According to r2SCAN, α-BaCu2Se2 has a static dielectric constant of 17. According to r2SCAN, Bi2CsF7 (C2/m) has a density of 5.83 g/cm³, an energy above competing phases of 18 meV/atom and a cohesive energy of 3.84 eV/atom. At the r2SCAN level, CoMn3S4 (Pm) shows a formation energy of -0.9 eV per atom. At the HSEsol level, AgAlTe4Zn2 (I-4) shows a volume of 29 Å³ per atom. At the HSE06 level, La3MnP3Se (R3m) shows a calculated least direct gap of 0.86 eV. According to r2SCAN, double perovskite Ca2CrO6Sb has a formation energy of -2.6 eV per atom. At the r2SCAN+D3 level, ILuO (P4/nmm) shows a volume of 23 Å³ per atom. As measured, ILuO (P4/nmm) has a volume of 22.80 Å³/atom (293 K, diffraction). According to r2SCAN, B2TiV2 (Pmc2_1) has a net magnetic moment of 0.0 μB per atom. At the r2SCAN+rVV10 level, CrF4Na2 (P2_1/c) shows a largest atomic moment of 3.06 μB, a magnetisation of 0.54 T and a lead of parallel spins over the best other order of 0.0 meV per magnetic atom. At the r2SCAN level, CaPbV2O6 (I4mm) shows a largest atomic moment of 0.69 μB, a magnetisation of 0.00 T and a lead of parallel spins over the best other order of -30 meV per magnetic atom. At the r2SCAN level, AgAu2KZn2 (Cmmm) shows a net magnetic moment of 0.0 μB per atom. At the PBE level, AgF8Sn (C2/m) shows a volume of 16 Å³ per atom. According to r2SCAN, BiI2La2 (P-3m1) has a formation energy of -1.5 eV per atom. At the PBE level, B4BeFe (F-43m) shows a volume of 6 Å³ per atom. According to r2SCAN+rVV10, Cl7Eu4F (Pmn2_1) has a largest atomic moment of 6.81 μB, a magnetisation of 1.18 T and a lead of parallel spins over the best other order of 2 meV per magnetic atom. At the r2SCAN level, NiAs-type PtBi (P63/mmc) shows a net magnetic moment of 0.0 μB per atom. At the r2SCAN+rVV10 level, Cl4In3Tl (R3) shows a formation energy of -1.0 eV per atom. According to HSE06, CaIn2P3Rb (P4_2/mmc) has a calculated band gap of 1.1 eV. At the r2SCAN+D4 level, (C4H6O4)(HCl)2 (P-1) shows a formation energy of -0.7 eV per atom. According to r2SCAN+U, Cr8O21 (P-1) (element: Li) has a mean voltage of filling it with Li of 3.72 V and a capacity on filling it with Li of 70 mAh/g. According to r2SCAN+U fit to orders, Ba2MnO6Te (Fm-3m) (transition: Néel) has a mean-field Néel temperature by the fit to orders of 66 K, a Curie-Weiss temperature by the fit to orders of -183 K, a magnon bandwidth by the fit to orders of 13 meV and a magnon speed by the fit to orders of 8.2 km/s. In experiments on it, the Curie-Weiss temperature is -168 K (from the magnetic susceptibility, on a powder). At the r2SCAN+rVV10 level, Cs2NiH6Kr (Fm-3m) (no spin) shows a formation energy of -0.3 eV per atom. At the r2SCAN+rVV10 level, Ba2GeHg (Fm-3m) shows a net magnetic moment of 0.0 μB per atom. At the r2SCAN level, Al3CdZr3 (P-6m2) shows a largest atomic moment of 0.36 μB, a magnetisation of 0.11 T, a size of the spin polarisation at Fermi level of 23 % and a lead of parallel spins over the best other order of 28 meV per magnetic atom. According to r2SCAN, H3MgNi2 (Cmce) has a density of 5.29 g/cm³, an energy above competing phases of -23 meV/atom, a cohesive energy of 3.20 eV/atom and a states at Fermi level of 0.19 per eV per atom. At the r2SCAN level, GeN2Zn (P-42c) shows a density of 6.08 g/cm³, an energy above competing phases of 31 meV/atom and a cohesive energy of 4.01 eV/atom. According to r2SCAN, F2IrO2 (I4_1md) has a formation energy of -0.9 eV per atom. At the r2SCAN+rVV10 level, Cr3Li3S8V2 (P-3m1) shows a density of 3.62 g/cm³, an energy above competing phases of 15 meV/atom and a cohesive energy of 4.46 eV/atom. At the r2SCAN+rVV10 level, RbLaTe4 (P4/nbm) (gap: HSE06, wavelength: 589, thickness: 500) shows a calculated Kane energy of the transition across the least direct gap of 0.04 eV. According to r2SCAN, Be2GdSi2 (I4/mmm) has a shear modulus of 36 GPa and a Young's modulus of 96 GPa. At the r2SCAN+U level, AgMn3O6 (P2/m) shows a volume of 13 Å³ per atom. At the r2SCAN level, CoMnRb2S4 (C2) shows a volume of 27 Å³ per atom.